Calculated properties

Task: estimate the PBE result for CrMn2GaN in P4/mmm, No. 123.
Answer: magnetization M 0.47 Bohr magnetons per atom

Task: estimate the PET-OMAD-S (machine-learned potential) result for NaPdPSe4 in I4/mcm, No. 140 ((100)-plane biaxial strain: -1.5%).
Answer: V/N 25.3 Å^3/atom

Task: estimate the PET-OMAD-S (machine-learned potential) result for Sn3C6Si in R3m.
Answer: lowest optical phonon frequency at Γ (imaginary shown as negative) 27.77 cm⁻¹

Task: estimate the PBE+D3(BJ) result for zinc-blende CdTe in F-43m.
Answer: V/N 34.7 Å^3/atom
Experiment gives it a volume of 34.01 Å³/atom (diffraction).

Q: What does MACE-MPA-0 (machine-learned potential) give for copper gallium diselenide in I41/amd, No. 141?
A: The V/N is 18.9 Å^3/atom.
Measurements on CuGaSe2 (I-42d) find a volume of 21.76 Å³/atom (293 K, diffraction).

Q: What does HSE06@PBE give for ordered Ge0.2Si0.8 in C2/m, No. 12?
A: The calculated min. direct gap is 1.508 eV.

Q: What does rev-vdW-DF2 give for an atomically thin sheet of MnSiS3?
A: The average nearest-neighbour interatomic distance is 2.321 Å, the thickness between the outermost atoms is 5.604 Å, the unit-cell parameter a is 3.337 Å and the average distance from the Mn site to its 3 nearest neighbors is 2.288 Å.

Task: estimate the PBE result for MgZn5S5Te in P3m1, No. 156.
Answer: V/N 22.1 Å^3/atom

Task: estimate the PBEsol result for MnMoN2 in P-6m2, No. 187 (at 3 gigapascals).
Answer: electronic density of states near the Fermi level (within about 0.4 eV) 0.473 states/eV per atom and highest spin moment of any atom 1.978 μ_B

Q: What does r2SCAN give for NaNbSe2 in P63/mmc (+2.4% biaxial strain in the (0001) plane)?
A: The harmonic mean of the directional hole effective masses is 0.692 mₑ.

Task: estimate the PBE+D3(BJ) result for NbWS3Se in P3m1 (+1% biaxial strain in the (0001) plane).
Answer: strain along the (0001) plane normal -0.293 %

Q: What does PBEsol give for MnFe2Ni3 in Pmmm, No. 47 ((100)-plane biaxial strain: -2.4%)?
A: The calculated E_gap is 0.00 eV.